First-principles data

aluminum nitride AlN (F-43m), (110) surface plane, 15.5-Å-thick slab | LAK (remark: doubtful: it includes the strain energy of another functional's geometry) | surface energy γ: 2.48 J/m²
molybdenum tantalum sulfide MoTaS<sub>4</sub> (P-6m2), neutral molybdenum monovacancy (V<sub>Mo</sub>), vs. pure elements, 24 atoms/cell | LDA (remark: doubtful: it includes the strain energy of another functional's geometry) | formation energy: 7.00 eV
orthorhombic tridymite (SiO2) (C2221), neutral O vacancy (site 3 of 3), 36-atom cell | HSE06@PBE | computed largest eigenvalue gap in the neighborhood of the Fermi level: 6.793 eV | computed energy gap between occupied and unoccupied states: 6.793 eV; vs experimental value: undoped SiO2 (phase not stated): band gap 9.0 eV (indirect)
TiCo2Be (Fm-3m), (110) surface, 7.9 Å film | PBEsol | work function: 4.57 eV
SnHfS<sub>3</sub>Se (Cm), isolated sheet, layer count 2 | LDA (remark: doubtful) | work function: 6.43 eV
Ge<sub>2</sub>HfSi<sub>3</sub>N<sub>8</sub> (Pm) | PBEsol | mixing enthalpy with respect to Pm GeSi<sub>2</sub>N<sub>4</sub> and Pm GeHf<sub>2</sub>N<sub>4</sub>: 74.11 meV atom⁻¹
tungsten rhenium oxide WReO<sub>6</sub> (P4/mmm), neutral oxygen monovacancy (V<sub>O</sub>) (next to 1 Re and 1 W), vs. pure elements, 32 atoms/cell | PBE (remark: doubtful: it includes the strain energy of another functional's geometry) | formation energy: 3.98 eV
alpha-Ti (P63/mmc), (0001) surface, 11.5 Å film | PW91 | D(E) averaged from about 0.2 eV below to about 0.2 eV above E<sub>F</sub>: 1.408 states/eV per atom
ordered GeS<sub>0.5</sub>Se<sub>0.5</sub> (Pmc2<sub>1</sub>), isolated sheet, layer count 4 | HSE06@PBE (remark: doubtful) | ionization potential: 4.56 eV; vs experimental value: GeS0.5Se0.5 (alloy, Pnma): ionisation energy 5.6 eV (XPS)
alpha-Fe | WC | magnetic moment per atom: 2.07 μB/atom; vs experimental value: saturation moment per atom 2.22 μB (from saturation magnetisation)
Ru2PtNi (P4mm) | MACE-MPA-0 (machine-learned potential) | formation enthalpy: 0.03 eV/atom
ordered In<sub>0.5</sub>Ga<sub>0.5</sub>AlO<sub>3</sub> (R32) | PBE (remark: doubtful) | hole effective mass m<sub>h</sub>* harmonically averaged over directions: 2.843 m_e